DFT results

cubic Au3Li [#221], Pd at the Li position, 25% Pd | r²SCAN | lattice parameter a: 4.040 Å | average distance from the dopant site to its 12 nearest neighbors: 2.875 Å | relative change in volume per atom: 1.224 %
(10-10)-oriented wurtzite ZnS surface, 13.1 Å film | r²SCAN | theoretical VBM–CBM gap: 2.80 eV; vs measured: bulk ZnS (2H, P63mc): band gap 3.91 eV (2 K, gap at Gamma)
(100)-oriented tetragonal LaGeSn surface [#119], 8.7 Å film | r²SCAN | workfunction: 3.06 eV
rhombohedral BiSbI6 [#146], nanosheet, 3 layers | HSE06@PBE | theoretical VBM–CBM gap: 2.78 eV
ZrScBC2 [Cmcm] | r²SCAN | theoretical VBM–CBM gap: 0.00 eV
Hg2STe [R3m], (11-20) surface, 4.4 Å film | GGA-PBE | EA: 3.92 eV
orthorhombic LaLuO3 | MACE-MPA-0+D3(BJ) (machine-learned potential) | atomic volume: 14.3 Å^3/atom
Zn2CdHgS4 [P-42m] | GGA-PBEsol | E_form: -0.64 eV atom⁻¹
W3MoS4Te4 [Pm] | rev-vdW-DF2 | E_form: -0.50 eV atom⁻¹
hexagonal LaZn5 [#191] | r²SCAN (remark: doubtful: it includes the strain energy of another functional's geometry) | E_form: -0.34 eV atom⁻¹; vs measured: formation enthalpy -188 kJ/mol (give or take 0.039, at 298 K, by solution calorimetry in tin)
cubic CsKMnH6 [#216] | MACE-MPA-0 (machine-learned potential) | atomic volume: 17.7 Å^3/atom
(110)-oriented orthorhombic TlPbI3 surface [#63], 17.5 Å film | GGA-PBEsol | EA: 3.69 eV
galena (PbS), (001) slab, 6.0 Å film | GGA-PBE | EA: 2.85 eV; vs measured: PbS (Fm-3m): electron affinity 4.6 eV (300 K)
(010)-oriented orthorhombic BiSeI surface [#62], 8.5 Å film | HSE06@PBE | theoretical VBM–CBM gap: 2.74 eV; vs measured: bulk BiSeI (SbSI type, Pnma): band gap 1.32 eV
cubic Ag [#225] | r²SCAN | lattice parameter a: 4.107 Å; vs measured: a = 4.09 Å (fcc, 300 K, derived from recommended density)
hexagonal TaWTe4 [#187], neutral missing Te atom (next to 3 Ta), 24-atom cell | optB88-vdW (remark: doubtful) | average DOS within approximately ±0.4 eV of the Fermi level: 0.378 states/eV per atom
Ni, (10-10)-cut slab, about 9 Å thick | revPBE | net magnetization: 0.69 μ_B/atom
MnPtSb [F-43m], Ge substituting for Sb, 1 in 8 | GGA-PBE | lattice parameter a: 6.191 Å | average distance from the dopant site to its 4 nearest neighbors: 2.608 Å | relative change in volume per atom: -1.763 %
orthorhombic LiGaO2 [#33] | SevenNet-0 (machine-learned potential) | E_form: -2.06 eV atom⁻¹
rhombohedral GaInO3 [#146] | SevenNet-l3i5 (machine-learned potential) | atomic volume: 12.0 Å^3/atom; vs measured: GaInO3 (P63/mmc): volume 11.42 Å³/atom (diffraction)
monoclinic AlGa2B3N6 [#8] | GGA-PBEsol | D_calc: 4.644 g/cm3 | mean nearest-neighbour distance: 1.645 Å | lattice parameter a: 4.966 Å | cell length b: 8.600 Å | lattice parameter c: 5.017 Å | β (conventional cell): 109.3 deg
(11-20)-oriented trigonal Si2CGe surface [#156], 5.1 Å film | GGA-PBEsol | workfunction: 4.99 eV
WAs2 [C2/m], neutral As vacancy (6-fold site), 36-atom cell | GGA-PBE | average nearest-neighbor outward relaxation at the defect site: -0.046 Å | maximum host-atom displacement: 0.225 Å
LiCdGa2 [P2/m] | r²SCAN+D3(BJ) | average DOS within approximately ±0.4 eV of the Fermi level: 0.303 states/eV per atom